Simulation summary

Calculations on NbWS4 [#187] with rev-vdW-DF2 yield a cell volume per atom of 18.6 A^3/atom. With DFT (PBE), we obtain for hexagonal BaVSe3 (FM ordering) an E_f of -1.21 eV per atom. With DFT (PBE), we obtain for La4N2Te3 [#58] a K0 of 51 GPa. Calculations on SbY3O6 [#146] with SevenNet-l3i5+D3(BJ) (machine-learned potential) (remark: without LO-TO splitting) yield a highest phonon wavenumber at q = 0 (without LO–TO splitting) of 578 cm^-1. Calculations on GeSi2 [#74] (at 1.5 gigapascals) with GFN1-xTB (tight binding) (remark: doubtful: the gap is so narrow that the bands may be inverted) yield a directional harmonic mean hole mass ⟨1/mh*⟩⁻¹ of 0.214 mₑ. With DFT-LDA, we obtain for YHfCoNi [Pmc21] (+2.4% uniaxial strain along [100]) an electronic density of states near the Fermi level (within about 0.2 eV) of 0.742 states/eV per atom. Calculations on TiWSi4 [#38] with PBE+rVV10L (remark: doubtful: it includes the strain energy of another functional's geometry) yield an E_f of -0.25 eV per atom. Calculations on PbSnO3 [P4mm] with HSE03 yield a calculated energy gap of 2.40 eV. In experiments on PbSnO3 (Fd-3m), the band gap is 2.8 eV (powder, UV-vis diffuse reflectance). Calculations on CoNi2Pt [#10] with DFT (PBEsol) yield a ⟨dNN⟩ (Pt site, 12-fold coordination) of 2.554 Å. Calculations on ordered Hf0.5Zr0.5Si0.5Ge0.5 [#6] with DFT (r2SCAN) yield a unit-cell parameter a of 5.320 Å, a b-axis length of 3.783 Å, a c-axis lattice parameter of 7.547 Å, a mass density of 8.646 g/cm3, a nearest-neighbor distance averaged over all atoms of 2.614 Å and a conventional-cell β of 110.5 degrees. With DFT (PBEsol), we obtain for MnFe5 [#164] a cell volume per atom of 10.8 A^3/atom. With DFT (PBEsol), we obtain for ordered Sn0.75Si0.25 [#115] a C44 of 33.07 GPa. With DFT-LDA, we obtain for CoCuIn [#156] ((0001) biaxial strain, ε = -1%) a unit-cell parameter a of 4.152 Å, a c-axis lattice parameter of 5.242 Å, a mass density of 10.07 g/cm3, a nearest-neighbor distance averaged over all atoms of 2.530 Å, a minimum distance from Co to its nearest neighbors of 2.526 Å and a maximum first-shell bond length around cobalt of 3.012 Å. With DFT (PBEsol), we obtain for ordered In0.5GaAl0.5O3 [#146] a frequency of the lowest Γ-point optical mode (negative values denote imaginary frequencies) of 149.7 cm^-1. Calculations on Nb6CoCu [#200] (uniaxial [001] strain of -1.6%) with DFT (r2SCAN) yield a cell volume per atom of 16.2 A^3/atom. Calculations on ordered Ge0.125Si0.875 [#38] with hybrid DFT (HSE06) yield a calculated energy gap of 1.13 eV.